Simulation summary

Compound & Space group & System & Theory & Remark & Atomic volume [Å3/atom] & experiment \\
\hline
Sn$_6$S$_2$Se$_3$Te & P2/m, no. 10 & - & DFT (r2SCAN) & - & 27.0 & - \\
Al$_2$B$_3$N$_5$ & I$\bar{4}$m2, no. 119 & ε$_{biax}$ = -2% in the (100) plane & hybrid DFT (HSE06) & - & 7.2 & - \\
Mg$_4$Al$_3$GaAs$_4$O$_4$ & P1, no. 1 & - & optPBE-vdW & - & 17.2 & - \\
BeZn2SeS2 & P3m1 & - & PET-OMat-S (machine-learned potential) & - & 19.4 & - \\
Sc3W2Se & Immm & - & PET-OMAD-S (machine-learned potential) & - & 19.7 & - \\
InS & R$\bar{3}$m, no. 166 & ε$_{biax}$ = -3% in the (0001) plane & rev-vdW-DF2 & - & 25.7 & unstrained InS (Pnnm): volume 23.29 Å³/atom (diffraction) \\
CaTiB$_4$ & P6/mmm, no. 191 & - & optB88-vdW & - & 10.2 & - \\
SbVO$_4$ & C2, no. 5 & - & hybrid DFT (HSE06) & - & 17.8 & - \\
Ga$_3$Al$_3$TeSe$_2$S$_3$ & P31m, no. 157 & ε$_{biax}$ = -2% in the (0001) plane & rVV10 & - & 24.4 & - \\
MgY2SnO6 & R-3 & - & OFR2 & - & 12.4 & - \\
Ru$_2$CuPtO$_8$ & Immm, no. 71 & - & hybrid DFT (HSE06) & - & 10.2 & - \\
Bi$_2$O$_3$ & Fdd2, no. 43 & - & PET-OMat-S (machine-learned potential) & - & 24.8 & Bi2O3 (P-421c): volume 16.91 Å³/atom (diffraction) \\
YScAu & I4mm, no. 107 & - & AM05 & - & 23.3 & - \\
KGaSnS$_4$ & I$\bar{4}$, no. 82 & ε$_{biax}$ = +1.5% in the (001) plane & rev-vdW-DF2 & - & 28.6 & - \\
paraelectric BaAl$_2$O$_4$ & - & - & PET-MAD-S 1.6+D3(BJ) (machine-learned potential) & - & 14.7 & volume 14.88 Å³/atom (diffraction) \\
Ba$_2$CrNbO$_6$ & Fm$\bar{3}$m, no. 225 & - & MACE-MPA-0 (machine-learned potential) & not the ground state & 13.7 & - \\
Ru2PdPtO8 & Immm & - & PET-OMat-S (machine-learned potential) & - & 10.9 & - \\
Ti$_2$IrN & R$\bar{3}$m, no. 166 & - & r2SCAN+SOC & - & 12.3 & - \\
HfTa3C4 & Cmmm & - & PET-OMat-S (machine-learned potential) & - & 11.5 & - \\
YZnGa$_5$ & P4/mmm, no. 123 & - & SevenNet-0 (machine-learned potential) & - & 19.3 & - \\
TaWS$_2$Te$_2$ & P3m1, no. 156 & - & r2SCAN+rVV10 & - & 22.6 & - \\
Zr$_2$PdAl$_3$ & R$\bar{3}$m, no. 166 & uniaxial strain ∥ [1$\bar{1}$00]: -1.5% & DFT (r2SCAN) & - & 17.2 & - \\
SiGe & Pmm2, no. 25 & - & DFT (r2SCAN) & - & 21.3 & - \\
Ba$_2$VO$_4$ & I4/mmm, no. 139 & ε$_{biax}$ = +3% in the (100) plane & MACE-MPA-0 (machine-learned potential) & - & 16.3 & - \\